* CdS in P6_3mc, (10-10) face, 3.6 Å slab: PBE IP 5.77 eV; vs experiment: CdS (phase not stated): ionisation energy = 7.26 eV (photothreshold)
* ordered Sn0.25Si0.75 in Fmm2: PET-OMAD-S (machine-learned potential) E_form 0.19 eV/atom
* TaWCN in Cm: MACE-MPA-0 (machine-learned potential) E_form -0.42 eV/atom
* B2 ZrRu, (110) face, 9.1 Å slab: PBEsol E_vac − EF 4.32 eV
* RbReN2F2 in C2/c: revTPSS (remark: doubtful) hole effective mass (harmonic mean over directions) 0.520 m_0
* Mg2SnS3 in Immm, neutral vacancy on the S sublattice (site 1 of 2), vs. pure elements, 30 atoms/cell: r2SCAN formation enthalpy 3.10 eV
* YSc3InN5 in Imm2: PBEsol electron band mass 0.27 m_0
* VSnO4 in Cmmm, (100) face, 9.7 Å slab: PBEsol E_vac − EF 6.73 eV
* TiN, film with its surfaces parallel to the (11-20) planes, roughly 7 Å in thickness, outermost Ti sites occupied by Cr: PBEsol avg. NN distance rNN 1.983 angstrom, distance between the outermost atomic planes 5.329 angstrom, minimum distance d_min from a substitution site to any atom in the rest of the slab 1.853 angstrom
* RuIrNiCu in Pmm2, (110) face, 8.7 Å slab: PBE avg. NN distance rNN 2.549 angstrom, slab thickness between the outermost nuclei 6.649 angstrom, minimum distance between any two atoms 2.533 angstrom
* ordered W0.75Mo0.25Se2 in Pmm2, neutral W-on-Se antisite (site 2 of 4), vs. pure elements, 24 atoms/cell: rev-vdW-DF2 formation enthalpy 5.69 eV
* Zr2InC MAX phase in P6_3/mmc, neutral Zr self-interstitial, 32-atom supercell: PBE density of states within about 0.4 eV of the Fermi energy 0.418 states/eV per atom
* HfTi2N3 in P-3m1: PBEsol E_form -1.94 eV/atom
* MgHgIn4S8 in F-43m, Au substituting for Hg, 1 in 4: r2SCAN+rVV10 (remark: doubtful: it includes the strain energy of another functional's geometry) substitution energy E_sub 1.50 eV
* BAlNP in R3m, (11-20) surface, 9.5 Å film: WC IP 5.06 eV
* WMoSe4 in C2/m, sheet, 2 layers: LDA IP 5.39 eV
* CrGaS2Br2 in Pmm2, sheet, 1 layer: HSE06 (remark: doubtful) IP 6.79 eV
* In5Al2As7 in Cm, neutral As vacancy (site 2 of 7), 42-atom cell, from the pure elements: PET-OMat-S (machine-learned potential) formation enthalpy 2.02 eV
* Si2SnGe in P31m: r2SCAN average volume per atom 24.1 Å³ per atom
* Zn3CdTeSe3 in R3m: PBEsol hole effective mass (harmonic mean over directions) 0.202 m_0, Zn3CdTe4–Zn3CdSe4 mixing energy (P-43m endmembers as reference) 15.20 meV/atom
* Sb4Se3Te3 in C2/m, (010) surface, 8.3 Å film: WC calculated band gap 0.65 eV; vs experiment: bulk Sb2Se1.5Te1.5 (alloy): optical gap = 0.09 eV (optical properties)
* AlCu2InO4 in P-3m1, (11-20) face, 6.2 Å slab: r2SCAN EA 3.94 eV
* ordered HfTe1.5S1.5, neutral vacancy on the Hf sublattice (site 1 of 2) in a sheet, 32-atom supercell: r2SCAN density of states within about 0.4 eV of the Fermi energy 0.122 states/eV per atom
* PdSe2 in Pa-3, (100) face, 12.6 Å slab: PW91 E_vac − EF 4.89 eV; vs experiment: PdSe2 (puckered pentagonal layered, Pbca): work function = 4.88 eV (film, 20 layers, Kelvin probe force microscopy)
* Ti2CN in R-3m, neutral vacancy on the C sublattice, vs. pure elements, 32 atoms/cell: r2SCAN (remark: doubtful: it includes the strain energy of another functional's geometry) formation enthalpy 1.26 eV
* Ta3MoSe8 in Cm: r2SCAN+D3(BJ) lattice parameter a 25.68 angstrom, b-axis length 3.417 angstrom, c 5.936 angstrom, lattice parameter β (conventional cell) 94.39 deg
* kyanite (Al2SiO5) in P-1: r2SCAN calculated largest gap near EF 6.638 eV, calculated gap between the highest occupied and lowest unoccupied levels 6.638 eV; vs experiment: band gap = 9.4 eV (kyanite, 300 K, normal-incidence specular reflectance)
* GaNbO4 in Cmmm: r2SCAN calculated band gap 2.04 eV
* Au4N3Br2Cl in C2: PBE average bond length from Cl to its 2 closest atoms 2.497 angstrom, average bond length from Br to its 2 closest atoms 2.598 angstrom
* Cu2AlGaO4 in P-3m1, (11-20) surface, 4.4 Å film: PBE calculated band gap 0.82 eV; vs experiment: bulk CuAl0.5Ga0.5O2 (alloy, R-3m): band gap = 2.84 eV (optical absorption)
* Hf2ZrTi2N5 in C2/m, substitutional Nb impurity at the Ti site, substituted fraction x = 1/6: PBEsol density of states within about 0.4 eV of the Fermi energy 0.373 states/eV per atom
* In3GaN2As2 in Pm: PBE average volume per atom 20.2 Å³ per atom